TaPtS3Se (Pm) | HSE06+D3(BJ) | average DOS within approximately ±0.4 eV of the Fermi level 0.217 states/eV per atom
CoNiP (P4/nmm) | LDA (VWN) | average DOS within approximately ±0.2 eV of the Fermi level 0.245 states/eV per atom
ordered VMo0.5W0.5 (Pmmm, No. 47) | r2SCAN+SOC | mean atomic volume 14 Å3/atom
TaLuSe4 (P2/c, No. 13) | DD-RSH-CAM | theoretical VBM–CBM gap 1.1 eV
Ti4PAsBiSb (P2/m, No. 10), -3% equibiaxial strain in (001) | HSE | average DOS within approximately ±0.2 eV of the Fermi level 0.449 states/eV per atom | strain energy 18.75 meV/atom | ⟨σ_∥⟩ (tension positive) -5.306 GPa
ScCaSb (P4/nmm, No. 129) | GGA-PBEsol | elastic constant C33 100.7 GPa | elastic constant C44 30.16 GPa | orientationally averaged unscreened plasma frequency 2.127 eV | ω_p (basal plane) 2.169 eV | free-carrier plasma energy in the c direction 2.041 eV | orientation-averaged ρλ product 23.62 10⁻¹⁶ Ω m²
Mo3TaTi2 (Cmmm, No. 65), ε_[100] = -1%, uniaxial | HSE | theoretical VBM–CBM gap 0.0 eV
Tl2Ba2O5 (Ima2, No. 46), under biaxial strain of +2.4% in the (001) plane, other dimensions fixed | GGA-PBEsol | lowest optical-branch frequency at the BZ center (negative for an imaginary mode) -269.5 cm^-1
Li2CdGeBr6 (R3) | GGA-PBEsol | mean atomic volume 25 Å3/atom
Re2NbZr (P4/mmm, No. 123), +3.38% [100]/[001] shear strain | mBEEF | average DOS within approximately ±0.2 eV of the Fermi level 0.564 states/eV per atom | mean Fermi speed 5.593 10⁵ m/s | strain energy 5.728 meV/atom | σ_shear 3.358 GPa
In3Ir3Zr2HfMg3 (Imm2, No. 44) | r²SCAN (remark: doubtful) | m_e* 1.06 m_0
RhFe2Ta (I4/mmm, No. 139) | MACE-MPA-0 (machine-learned potential) | lowest optical-branch frequency at the BZ center (negative for an imaginary mode) 93.59 cm^-1
AuCu2Y2Ca (I4mm, No. 107) | MACE-MPA-0 (machine-learned potential) | elastic constant C44 26.80 GPa | Poisson's ratio (Voigt–Reuss–Hill average) 0.279 | longitudinal wave speed c_L in a polycrystal 3.766 km/s | transverse wave speed c_T in a polycrystalline solid 2.086 km/s | Debye temperature from elastic constants 244.7 K
PbMg2GeN4 (Pmn2_1, No. 31) | GGA-PBEsol (remark: doubtful: two programs disagree under PBEsol) | formation energy per atom -0.3 eV/atom
ordered CdS0.4Se0.4Te0.2 (R3m, No. 160) | HSE | mean atomic volume 23 Å3/atom
Cu2AgMg3 (P4/mmm, No. 123) | r2SCAN+SOC | theoretical VBM–CBM gap 0.0 eV
Hf2CS (R-3m, No. 166) | SevenNet-l3i5 (machine-learned potential) | Debye temperature from elastic constants 366.1 K
Bi2Te3 (dibismuth tritelluride) (Pnma, No. 62) | HSE06+D3(BJ) | mean atomic volume 32 Å3/atom; vs measured: Bi2Te3 (R-3m): volume = 33.95 Å³/atom (diffraction)
WPbBaO6 (P312, No. 149) | r2SCAN+rVV10 | mean atomic volume 16 Å3/atom
FeLaBa2O6 (Fm-3m, No. 225) | HSE (remark: not the ground state; without LO-TO splitting) | top zone-centre optical mode 702 cm^-1
Cu2Ru3Mo (P4/mmm, No. 123) | GGA-PBEsol | compression modulus 252 GPa
ordered HfSb0.5As0.5Bi (P4mm, No. 99) | GGA-PBEsol (remark: doubtful) | average DOS within approximately ±0.4 eV of the Fermi level 0.296 states/eV per atom
Mo2WTaN4 (Amm2, No. 38) | HSE (remark: doubtful: it includes the strain energy of another functional's geometry) | formation energy per atom -0.5 eV/atom
In6P3As2Sb (Pmm2, No. 25) | PET-MAD-S 1.6 (machine-learned potential) | mean atomic volume 28 Å3/atom
SnSiSe3 (P2_1/c, No. 14) | DFT-LDA | reciprocal of the direction-averaged inverse hole effective mass 0.687 m_0
Mo6NbTi (Amm2, No. 38) | r²SCAN | ρ(300 K) 7 μΩ-cm
AuV8 (I4/mmm, No. 139), +1% equibiaxial strain in (001) | HSE | average DOS within approximately ±0.2 eV of the Fermi level 0.691 states/eV per atom | strain energy 2.356 meV/atom | ⟨σ_∥⟩ (tension positive) 2.795 GPa
SnHgAg2S4 (I-42m, No. 121), ε_[001] = +0.5%, uniaxial | r2SCAN+SOC | theoretical VBM–CBM gap 0.3 eV; vs measured: unstrained SnHgAg2S4 (orthorhombic): band gap = 1.45 eV (77 K)
ZnTiZr2 (P4/mmm, No. 123) | GGA-PBEsol | compression modulus 108 GPa
ordered Ta0.5Nb0.5As2 (Cm, No. 8), ε_[001] = +1.5%, uniaxial | HISS+SOC | mean atomic volume 18 Å3/atom
CsK3Au2Bi2 (Pm) | GGA-PBEsol | theoretical VBM–CBM gap 0.7 eV
ordered Zr0.5Ti2.5GaN (Amm2, No. 38) | r²SCAN | lowest optical-branch frequency at the BZ center (negative for an imaginary mode) 135.9 cm^-1